Calculated properties

ScAlSiO5 in P21/c was studied in r²SCAN, where its V/N equals 12.7 Å3/atom. Mo5N4 in R3m was studied in r²SCAN, where its V/N equals 10.7 Å3/atom. LuFe4P2 in P42/mnm (no spin) was studied in r²SCAN, where its V/N equals 12.0 Å3/atom. Ni4Pd11ZnSe2 in P4/mmm was studied in r²SCAN, where its V/N equals 14.7 Å3/atom. ScAs3S6 in P3 was studied in r²SCAN+rVV10, where its V/N equals 25.1 Å3/atom. Within r²SCAN, LaCmAu2 in P21/m is found to have a V/N of 26.4 Å3/atom. Within r²SCAN, La2Ge2VN5 in P212121 is found to have a V/N of 15.8 Å3/atom. Within r²SCAN, CaReO3 in C2/m (no spin) is found to have a V/N of 13.8 Å3/atom. Within r²SCAN+U, AlVO2(BO3) in P-1 is found to have a V/N of 8.7 Å3/atom. Within r²SCAN+U, Na3Mn3Si2O10 in Pm is found to have a V/N of 12.9 Å3/atom. Within r²SCAN+rVV10, Al2ZrS5 in P-3m1 is found to have a V/N of 22.0 Å3/atom. Mg3Sb2As4 in C2/m was studied in r²SCAN+rVV10, where its V/N equals 25.5 Å3/atom. Within r²SCAN+rVV10, Be2(BO3)(OH) in C2 is found to have a V/N of 9.2 Å3/atom. In the lab, Be2(BO3)(OH) (Pbca) shows a volume of 8.27 Å³/atom (diffraction). Hf2GeN4 in R-3 was studied in r²SCAN, where its V/N equals 14.3 Å3/atom. Within LAK, ZnSiP2 (zinc silicon phosphide) in P-4m2 is found to have a V/N of 19.4 Å3/atom. Ag2Zn3O4 in P1 was studied in r²SCAN, where its V/N equals 13.3 Å3/atom.